Computed values

| Crystal | Space group | Case | Functional | Remark | Result | experiment |
|---|---|---|---|---|---|---|
| Ga2Al3AsSb4 | Cm | (010) surface, 8.6 Å film | sX-LDA | - | calculated E_gap 1.15 eV | - |
| BaInAs | Pnma | - | hybrid DFT (HSE06) | - | calculated E_gap 0.00 eV | - |
| Sr₂PbB₃P₃O₁₅ | C2 | - | hybrid DFT (HSE06) | - | formation energy referenced to the P3221 phases of PbBPO₅ and SrBPO₅ 0.154 meV atom⁻¹ | - |
| SnGe₂Se₂Te | Cmc2₁ | - | DFT (LDA) | - | effective mass of electrons 0.27 m_e | - |
| Fe5Ni7 | C2/m | - | DFT (r2SCAN) | - | longitudinal sound speed in the polycrystalline material 5.724 km/s; transverse sound velocity vt of the polycrystalline aggregate 2.748 km/s; elastic-constant Debye temperature TD 412.3 K | - |
| CoAuSn₄ | P4/mmm | - | DFT (PBEsol) | - | elastic modulus C33 131.5 GPa; elastic modulus C44 19.29 GPa; Hill-averaged Poisson ratio 0.369; longitudinal sound speed in the polycrystalline material 3.641 km/s; transverse sound velocity vt of the polycrystalline aggregate 1.659 km/s; elastic-constant Debye temperature TD 199.2 K | - |
| KCd₂Zn₂As₃ | R-3m | (11-20) slab, 10.5 Å film | DFT (PBEsol) | - | γ_surf 0.47 J m-2 | - |
| ordered Cd₀.₄Zn₀.₆Se₀.₂S₀.₂Te₀.₆ | Cm | - | hybrid DFT (HSE06) | - | calculated E_gap 1.03 eV | - |
| ordered LiTaSe₁.₅S₀.₅ | P3m1 | Cl_Se defect (site 3 of 3), 1 in 12 | DFT (r2SCAN) | - | energy of substitution 1.39 eV | - |
| lanthanum sulfide (La₂S₃) | C2/m | Bi_S defect (site 2 of 2), 16.7% Bi | hybrid DFT (HSE06) | - | length of lattice vector a 7.333 angstrom; unit cell dimension b 12.87 angstrom; c-axis length 7.309 angstrom; mean dopant-site bond length (CN = 4) 3.409 angstrom; volumetric strain based on volume per atom 3.815 % | - |
| Mg2PtAl | P63/mmc | (0001) surface, 12.9 Å film | EAM (force field) | - | γ_surf 0.49 J m-2 | - |
| CaNiCu₄ | P-6m2 | - | DFT (r2SCAN) | - | formation enthalpy -0.12 eV per atom | - |
| Y₃Au₂Zn | P4/mmm | (110) slab, 5.0 Å film | DFT (r2SCAN) | - | work function 3.37 eV | - |
| 2H-barium nickelate | - | Zn_Ni defect, 1 in 6 | hybrid DFT (HSE06) | - | energy of substitution 2.69 eV | - |
| LiLa₂FeO₆ | R-3 | W_Fe defect, 1 in 4 | EV93 | not the ground state | calculated largest Eg near the Fermi energy 1.163 eV; calculated electronic gap between occupied and empty levels 0.000 eV | - |
| ordered PbSe₀.₅Te₀.₅ | Pm | As_Te defect (site 2 of 3), 1 in 6 | DFT (LDA) | - | calculated largest Eg near the Fermi energy 0.376 eV; calculated electronic gap between occupied and empty levels 0.000 eV | undoped PbSe0.5Te0.5 (alloy, Fm-3m): band gap 0.3 eV (300 K, optical gap) |
| MnAu2Ag | I-4m2 | - | hybrid DFT (HSE06) | - | D(E) averaged from about 0.2 eV below to about 0.2 eV above EF 0.284 states/eV per atom; spin polarization near the Fermi level -16.71 %; largest on-site spin moment 4.567 μB | - |
| YbAg₂Si₂ | I4/mmm | (100) slab, 6.2 Å film | hybrid DFT (HSE06) | - | calculated E_gap 0.00 eV | - |
| In₂AlPAs₂ | I-4m2 | - | DFT (LDA) | doubtful: it includes the strain energy of another functional's geometry | formation enthalpy -0.28 eV per atom | - |
| Fe₅Sn | C2/m | (010) slab, 8.2 Å film | DFT (r2SCAN) | - | γ_surf 1.83 J m-2 | - |
| Ca₃GeN₃ | R-3 | - | AK13 | - | calculated largest Eg near the Fermi energy 2.514 eV; calculated electronic gap between occupied and empty levels 2.514 eV | - |
| Au₉Cu₂Ag | Cmmm | - | DFT (PBEsol) | - | crystal density 17.28 g cm⁻³; average nearest-neighbor distance ⟨dNN⟩ 2.753 angstrom; length of lattice vector a 3.974 angstrom; unit cell dimension b 12.18 angstrom; c-axis length 7.975 angstrom; mean nearest-neighbour (NN) distance of copper for a coordination number of 12 2.769 angstrom | - |
| ordered Sb₂Se₀.₅Te₂.₅ | Imm2 | - | DFT (r2SCAN) | doubtful: the cells may differ in a second way, such as a distortion that only some of them made, so their differences needn't come from the stated change | D(E) averaged from about 0.4 eV below to about 0.4 eV above EF 0.562 states/eV per atom | - |
| Cu2ZnSiS4 | Pmn21 | Ga substituting for Si, 1 in 4 | DFT (PBEsol) | - | energy of substitution 0.28 eV | - |